Computed values

GGA-PBEsol gives GaAl2As3 (space group I-4m2) (on the lattice of GaAl2P3) a shear modulus (Hill average) of 40.07 GPa, a Young's modulus (Hill average) of 107.7 GPa, an elastic constant C11 of 179.4 GPa, an elastic constant C12 of 67.95 GPa and an elastic constant C13 of 97.60 GPa. GGA-PBE gives GeSiO<sub>4</sub> (space group C2, monoclinic) a volume of 15.9 Å³ per atom. PBE+D3(BJ) predicts that Al2AsSb (space group P3m1) (+1% uniaxial strain along [0001]) has an electron effective mass of 0.11 electron masses. DFT-LDA predicts that LaMnBiO (lanthanum manganese bismuth oxide) (space group P4/nmm, tetragonal) (at 4 GPa) has a largest spin moment on one atom of 4.145 μB. GGA-PBEsol predicts that BaNb<sub>3</sub>O<sub>6</sub> (barium niobium oxide) (space group R3m, rhombohedral) (-1% uniaxial strain along [0001]) has a lattice constant a of 12.16 Å, a lattice constant c of 2.825 Å, a density of 7.048 g/cm³, a mean distance to the nearest neighbour of 2.117 Å, a shortest distance from Nb to its first shell of neighbours of 2.060 Å and a longest distance from Nb to its first shell of neighbours of 2.172 Å. In the lab, unstrained BaNb3O6 (R3m) shows a = 11.433, c = 3.495 Å (diffraction). LDA (VWN) gives coccinite (mercuric iodide) a hole mass (harmonic mean over directions) of 0.418 m_e. Experimentally, HgI2 (phase not stated) has a hole mass of 1.025 m_e (in the basal plane, polaron mass, at 5 K or lower, cyclotron resonance). r²SCAN gives indium antimonide-I (at 8 GPa) a computed band gap of 0.86 eV. In the lab, InSb (cubic, F-43m) at ambient pressure shows a band gap of 0.18 eV (300 K). PBE+U gives Mg2Nb2CrO8 (space group C2/c) a formation energy of -2.91 eV per atom. DFT-LDA gives BiSbTe3 (space group Immm) a density of states within about 0.2 eV of the Fermi level of 0.621 states/eV per atom. r²SCAN predicts that Sr<sub>2</sub>CrOF<sub>6</sub> (space group Cc, monoclinic) has a largest spin moment on one atom of 2.210 μB. GGA-PBEsol predicts that intermetallic GdPd<sub>3</sub> (space group Pm-3m, cubic) (-0.8% biaxial strain in the (110) plane) has a density of 11.80 g/cm³, a mean distance to the nearest neighbour of 2.858 Å, a shortest distance from Pd to its first shell of neighbours of 2.858 Å, a longest distance from Pd to its first shell of neighbours of 2.903 Å and a strain normal to the (110) plane of 0.744 %. EAM (force field) predicts that intermetallic Pt<sub>4</sub>CuAl<sub>10</sub> (space group I4/mmm, tetragonal) (-1.2% uniaxial strain along [110]) has a volume of 16.9 Å³ per atom.